Computed values

[DFT (LDA)] rhombohedral PtNi3 (R-3m) (remark: doubtful: it includes the strain energy of another functional's geometry): E_f = 0.1 eV per atom
[HSE12s] B2 PdCu: DOS within ~0.2 eV of E_F = 0.172 states/eV per atom, mean Fermi velocity ⟨v_F⟩ = 11.69 10⁵ m/s
[DFT (r2SCAN)] orthorhombic GeSi5 (Imm2), -1.5% uniaxial strain along [010]: maximum first-shell bond length around germanium = 2.390 angstrom, mean lateral strain ε_lat = 0.297 %
[hybrid DFT (HSE06)] trigonal Na2PdC2 (P-3m1): cell volume per atom = 18 Å³/atom
[DFT (PBEsol)] tetragonal Cu4Ag4Ge (I4/mmm): DOS within ~0.4 eV of E_F = 0.290 states/eV per atom, G_H = 29.33 GPa, modulus of elasticity (Hill average) = 81.77 GPa, stiffness matrix element C11 = 181.2 GPa, stiffness matrix element C12 = 85.41 GPa, stiffness matrix element C13 = 118.7 GPa
[r2SCAN+rVV10] TiSn3S8 (P2/m): hole conductivity effective mass (directional harmonic mean) = 0.885 m_e, G_H = 22.45 GPa, modulus of elasticity (Hill average) = 55.73 GPa, Hill-averaged Poisson ratio = 0.241
[hybrid DFT (HSE06)] rhombohedral gadolinium orthogallate (R3c): polycrystalline longitudinal elastic wave velocity v_l = 5.615 km s⁻¹, polycrystalline shear wave velocity = 3.132 km s⁻¹, Debye temperature (elastic) = 462.9 K
[r2SCAN+rVV10] tetragonal Y2RuSi2 (P4/mbm): E_f = -0.8 eV per atom
[DFT (PBEsol)] MnNbPt2 (P4/mmm) (remark: without LO-TO splitting): highest-frequency Γ mode without LO–TO splitting = 204 cm⁻¹
[hybrid DFT (HSE06)] hexagonal Na2AgInSe2 (P-6m2): DOS within ~0.2 eV of E_F = 0.111 states/eV per atom, stiffness matrix element C11 = 52.81 GPa, stiffness matrix element C12 = 55.07 GPa, stiffness matrix element C13 = 18.38 GPa, stiffness matrix element C33 = 23.00 GPa, stiffness matrix element C44 = 10.41 GPa
[DFT (r2SCAN)] hexagonal Pd5In (P-6m2): crystallographic density D_x = 11.19 g/cm³, nearest-neighbor distance averaged over all atoms = 2.734 angstrom, lattice parameter along the a axis = 2.910 angstrom, c = 13.09 angstrom, average distance from the Pd site to its 12 nearest neighbors = 2.834 angstrom
[MACE-MPA-0 (machine-learned potential)] tetragonal HfTiSi (P4/nmm), +2.4% uniaxial strain along [110]: strain energy E_s = 7.387 meV per atom, longitudinal stress in uniaxial tension (+) or compression (−) = 5.646 GPa
[hybrid DFT (HSE06)] tetragonal SrCaCd (P4/nmm): cell volume per atom = 39 Å³/atom
[hybrid DFT (HSE06)] orthorhombic V2Rh3 (Immm): E_f = -0.5 eV per atom
[DFT (r2SCAN)] orthorhombic Ti2VMoN2 (Imm2), -2% uniaxial strain along [001]: cell volume per atom = 12 Å³/atom
[DFT (PBEsol)] 2-MnP4 (P-1): E_f = -0.5 eV per atom
[DFT (r2SCAN)] monoclinic silver diphosphide (P2_1/c), +2% biaxial strain in the (100) plane: lattice parameter along the a axis = 6.114 angstrom, lattice constant b = 5.186 angstrom, c = 8.000 angstrom, crystallographic density D_x = 4.835 g/cm³, nearest-neighbor distance averaged over all atoms = 2.312 angstrom, shortest P nearest-neighbour distance = 2.210 angstrom; vs measured: AgP2 (P21/c): a = 6.217, b = 5.059, c = 7.806 Å (on the paper's own axes); unstrained AgP2 (P21/c): density 5.01 g/cm³
[DFT (r2SCAN)] KLuO2 (P63/mmc) (remark: without LO-TO splitting): highest-frequency Γ mode without LO–TO splitting = 511 cm⁻¹
[mBEEF] triclinic CuAlCOCl4 (P-1), +0.5% uniaxial strain along [100] (remark: doubtful: the cell may not be fully relaxed): calculated bandgap energy = 4.2 eV
[hybrid DFT (HSE06)] tetragonal TaMoN (P4/nmm): cell volume per atom = 12 Å³/atom; vs measured: volume 12.34 Å³/atom (diffraction)
[TM] cubic Ba2SbO6 (Fm-3m): calculated bandgap energy = 0.0 eV
[DFT (PBEsol)] tetragonal MgB2GeN4 (I-42m), -2.4% uniaxial strain along [100]: strain energy E_s = 3.567 meV per atom, longitudinal stress in uniaxial tension (+) or compression (−) = -5.482 GPa
[DFT (r2SCAN)] orthorhombic LaYMn2Ru2P4 (C222): crystallographic density D_x = 6.961 g/cm³, nearest-neighbor distance averaged over all atoms = 2.450 angstrom, lattice parameter along the a axis = 5.664 angstrom, lattice constant b = 9.861 angstrom, c = 5.670 angstrom, mean bond length at the La site for 22-fold coordination = 3.354 angstrom
[LDA (VWN)] tetragonal Pd2Ni4ZnCd5 (I4/mmm): DOS within ~0.4 eV of E_F = 0.429 states/eV per atom